niobium phosphide (NbP) [I4₁md], under uniaxial strain of +3% in the [001] direction by PBE → mean atomic volume 16 Å³/atom
Ga₄TeSeS₂ [P3m1] by PBE+D3(BJ) → mean atomic volume 24 Å³/atom
BaAg₂O₂ [I4₁/amd], (110) in-plane biaxial strain of +1% by PET-OMat-S (machine-learned potential) → mean atomic volume 19 Å³/atom
LaScTiBiO₆ [Pm], P = 6 GPa by PBEsol → mean atomic volume 13 Å³/atom
WMo₃N₄ [P2/m], under uniaxial strain of -1% in the [010] direction by PET-OMat-S (machine-learned potential) → mean atomic volume 10 Å³/atom
magnesium silicon phosphide (MgSiP₂) [R-3m] by PBEsol → mean atomic volume 16 Å³/atom [experiment: MgSiP2 (I-42d): volume = 20.65 Å³/atom (diffraction)]
Ge₃SiO₈ [C2/m] by PET-OMat-S (machine-learned potential) → mean atomic volume 9 Å³/atom
Ag2Au2SSe [Amm2] by PBE → mean atomic volume 24 Å³/atom
calcite-type GaBO3 [R-3c], +2% biaxial strain in the (0001) plane by MACE-MPA-0 (machine-learned potential) → mean atomic volume 9 Å³/atom [experiment: unstrained GaBO3 (R-3c): volume = 8.53 Å³/atom (100 K, diffraction)]
Co₂WCrO₈ [P2] by SevenNet-l3i5 (machine-learned potential) → mean atomic volume 10 Å³/atom
zinc selenite (ZnSeO₃) [Pbca] by PBEsol → mean atomic volume 13 Å³/atom [experiment: volume = 13.40 Å³/atom (diffraction)]
Ba₂TiSnO₆ [Pmm2], (010) in-plane biaxial strain of +0.5% by PBE → mean atomic volume 14 Å³/atom
TaMoN [P4/nmm], (110) in-plane biaxial strain of -0.75% by PBE → mean atomic volume 12 Å³/atom [experiment: unstrained TaMoN (P4/nmm): volume = 12.34 Å³/atom (diffraction)]
MgZnSn2O6 [R3], +2.4% biaxial strain in the (0001) plane by PBEsol → mean atomic volume 12 Å³/atom
Na₃AuH₄O₄ [Cm] by PBEsol → mean atomic volume 10 Å³/atom
Sr3Ru2O7 [I4/mmm] by SevenNet-0 (machine-learned potential) → mean atomic volume 14 Å³/atom [experiment: volume = 12.96 Å³/atom (diffraction)]
27R-silicon carbide, under uniaxial strain of -0.8% in the [1-100] direction by EDIP (force field) → mean atomic volume 10 Å³/atom [experiment: unstrained SiC (27-layer polytype, R3m): volume = 10.34 Å³/atom (diffraction)]
aluminum nitride (AlN) [Fm-3m] by PBEsol → mean atomic volume 8 Å³/atom [experiment: AlN (P63mc): volume = 10.43 Å³/atom (diffraction)]
SrMn₁₂Fe [Fm-3c] by PBE → mean atomic volume 13 Å³/atom
HfTa2NbC4 [Cmmm], +1.5% uniaxial strain along [100] by PET-OMat-S (machine-learned potential) → mean atomic volume 12 Å³/atom
ZnTe [F-43m] by rSCAN → mean atomic volume 29 Å³/atom [experiment: volume = 28.22 Å³/atom (diffraction)]
GaBP2 [R3m] by PET-OMat-S (machine-learned potential) → mean atomic volume 16 Å³/atom
C11b niobium disilicide by PBE → mean atomic volume 15 Å³/atom [experiment: NbSi2 (P6222): volume = 14.60 Å³/atom (diffraction)]
RuNiAl₂ [P2₁] by PBE → mean atomic volume 13 Å³/atom
Sr₂TiSnO₆ [P4/m], (110) in-plane biaxial strain of -2.25% by rigid-ion Morse (force field) (remark: doubtful) → mean atomic volume 12 Å³/atom
SeI2 [P42/mnm] by r2SCAN+D3(BJ) → mean atomic volume 42 Å³/atom
GaAl2 [I4/mmm], at 4 GPa by PBE → mean atomic volume 16 Å³/atom
In3As2Sb [Cm], Cm order with 44% unlike pairs by PET-OMAD-S (machine-learned potential) → mean atomic volume 30 Å³/atom
CaAuNiP2 [I-4m2] by MACE-MPA-0 (machine-learned potential) → mean atomic volume 17 Å³/atom
HfZr₂N₃ [C2/m], under uniaxial strain of -3% in the [001] direction by PBEsol → mean atomic volume 11 Å³/atom
lithium tantalate (LiTaO₃) [Amm2] by SevenNet-l3i5 (machine-learned potential) → mean atomic volume 13 Å³/atom [experiment: LiTaO3 (R3c): volume = 10.57 Å³/atom (293 K, diffraction)]
CoZnO₂ [Cm] by rigid-ion Morse (force field) → mean atomic volume 12 Å³/atom